Q: What does r2SCANh give for NaBa4Sb3O12 in Im-3m?
A: The volume is 14 Å³ per atom.
Experiment gives it a volume of 14.18 Å³/atom (298 K, diffraction).

Task: estimate the BLYP result for bcc elemental potassium.
Answer: volume 76 Å³ per atom
Measurements on it find a volume of 72.23 Å³/atom (78 K, diffraction).

Q: What does LAK give for triclinic KSbSe$_{2}$ in #2 (remark: it relaxed far from the starting structure)?
A: The volume is 34 Å³ per atom.
When it is measured, the volume is 30.48 Å³/atom (diffraction).

Task: estimate the r2SCAN result for LiAlSi2O6 in C2/c.
Answer: volume 10 Å³ per atom
As measured, LiAlSi2O6 (C2/c) has a volume of 9.72 Å³/atom (diffraction).

Q: What does PBE0 give for Fe4O5 in Cmcm?
A: The volume is 10 Å³ per atom.
In experiments on it, the volume is 9.94 Å³/atom (diffraction).

Task: estimate the vdW-DF3-opt2 result for trigonal In$_{2}$Zn$_{3}$S$_{6}$ in #156.
Answer: volume 22 Å³ per atom
In the lab, In2Zn3S6 (P3m1) shows a volume of 22.29 Å³/atom (diffraction).

Q: What does LAK give for Ce2O3 in P-3m1?
A: The volume is 16 Å³ per atom.
When Ce2O3 (P321) is measured, the volume is 15.80 Å³/atom (diffraction).

Q: What does optB88-vdW give for CsNbB2O6 in Pmn21?
A: The volume is 15 Å³ per atom.
When it is measured, the volume is 14.58 Å³/atom (diffraction).

Task: estimate the LAK result for CoGa3 in P42/mnm.
Answer: volume 16 Å³ per atom
Experiment gives it a volume of 15.60 Å³/atom (diffraction).

Q: What does optB86b-vdW give for cubic GaTiCo$_{2}$ in #225?
A: The volume is 12 Å³ per atom.
Experimentally, it has a volume of 12.50 Å³/atom (diffraction).

Q: What does LDA give for orthorhombic Mg$_{10}$Si$_{3}$O$_{18}$H$_{4}$ in #34?
A: The volume is 9 Å³ per atom.
Experiment gives it a volume of 8.94 Å³/atom (diffraction).

Task: estimate the r2SCAN0 result for diopside (calcium magnesium disilicate).
Answer: volume 11 Å³ per atom
Experiment gives it a volume of 10.93 Å³/atom (10 K, diffraction).

Q: What does HSE06+D3 give for monoclinic Zn$_{2}$Te$_{3}$O$_{8}$ in #15?
A: The volume is 14 Å³ per atom.
Experimentally, it has a volume of 14.82 Å³/atom (diffraction).

Task: estimate the LDA result for tetragonal Pd$_{2}$EuSi$_{2}$ in #139.
Answer: volume 17 Å³ per atom

Task: estimate the PBE0 result for Eu2ZnGe2OS6 in P-421m.
Answer: volume 23 Å³ per atom

Task: estimate the HSE06+D3 result for orthorhombic Ba2SiO4 in Pnma.
Answer: volume 15 Å³ per atom
Experiment gives it a volume of 15.84 Å³/atom (diffraction).

Q: What does B3LYP give for gamma-caesium lead iodide?
A: The volume is 53 Å³ per atom.
In the lab, CsPbI3 (Pnma) shows a volume of 44.51 Å³/atom (295 K, diffraction).

Q: What does PBEsol give for hexagonal bismuth tellurium chloride in #186?
A: The volume is 33 Å³ per atom.

Q: What does RPBE give for shandite Sn$_{2}$Co$_{3}$S$_{2}$?
A: The volume is 16 Å³ per atom.
Experiment gives it a volume of 15.54 Å³/atom (diffraction).

Q: What does optB88-vdW give for hexagonal Co$_{3}$LuB$_{2}$ in #191?
A: The volume is 11 Å³ per atom.
In the lab, it shows a volume of 10.77 Å³/atom (diffraction).

Task: estimate the revTPSS result for MgZn2-type Al$_{2}$Hf.
Answer: volume 17 Å³ per atom

Task: estimate the revPBE+D3 result for 1T-titanium(IV) selenide in #164.
Answer: volume 20 Å³ per atom
In the lab, TiSe2 (P-3m1) shows a volume of 21.80 Å³/atom (diffraction).

Task: estimate the RPBE result for chalcopyrite AgInSe2 in I-42d.
Answer: volume 30 Å³ per atom
In the lab, it shows a volume of 27.00 Å³/atom (diffraction).

Q: What does RPBE give for orthorhombic bismuth zinc oxyborate in #32?
A: The volume is 13 Å³ per atom.
In the lab, it shows a volume of 12.13 Å³/atom (293 K, diffraction).